Calculated properties

BaPbSSe(112̄0) slab in #160, film thickness 9.0 Å by DFT (PBE) → calculated E_g^dir 2.102 eV
InGaZnO₄(112̄0) slab in #160, film thickness 8.3 Å by TPSS → calculated E_g^dir 1.693 eV; vs experiment: bulk InGaZnO4 (R-3m): band gap = 3.27 eV (powder, optical gap)
Al₃NPSb(010) slab in #8, film thickness 3.6 Å by DFT (PBEsol) → calculated E_g^dir 1.966 eV
AuAlC₂N₄ in #12 by DFT (PBE) → calculated E_g^dir 2.748 eV
MgZnSe2 in P63mc by GLLB-SC → calculated E_g^dir 2.950 eV
beta-InSe by rVV10 → calculated E_g^dir 0.269 eV; vs experiment: band gap = 1.34 eV (12 K, photoluminescence)
Ga5As4Sb in R3m, (11-20) surface, 4.1 Å film by DFT (PBEsol) → calculated E_g^dir 1.573 eV
Al₂NP(112̄0) slab in #156, film thickness 7.0 Å by HSEsol → calculated E_g^dir 2.332 eV